Crystal	Symmetry	Case	Functional	Atomic volume [Å3/atom]	expt.
LuBi₂O₄Cl	P4/mmm	-	PBE+U	17	volume = 16.18 Å³/atom (diffraction)
macedonite (lead titanate)	-	-1.6% biaxial strain in the (110) plane	DFT (PBEsol)	12	unstrained PbTiO3 (P4mm): volume = 12.66 Å³/atom (90 K, diffraction)
Cd3ZnSSe3	Pm	-	Stillinger-Weber (force field)	26	-
CoPt₂Cu₂	R3m	+3% uniaxial strain along [11-20]	PET-OMat-S (machine-learned potential)	14	-
AgCuMn2Sb2	P-4m2	-	DFT (PBEsol)	18	-
magnesium diselenite	C2/c	-	DFT (PBEsol)	13	-
La₄Se₃S₂O₂	Amm2	at 0.5 GPa	PW91	25	-
ilmenite-type lithium metaarsenate	-	-	vdW-DF-cx	10	volume = 9.48 Å³/atom (diffraction)
MoFeGa2Ge2	P-4m2	+0.8% uniaxial strain along [100]	DFT (LDA)	15	-
Gd₂Co₂Ni₇Sn	Cmmm	-	PBE+U	15	-
lithium bismuthide	P6₃/mmc	-2.4% uniaxial strain along [0001]	PET-OMat-S (machine-learned potential)	21	-
ordered AlP₀.₅As₀.₅	R3m	+2.4% biaxial strain in the (0001) plane	DFT (r2SCAN)	23	-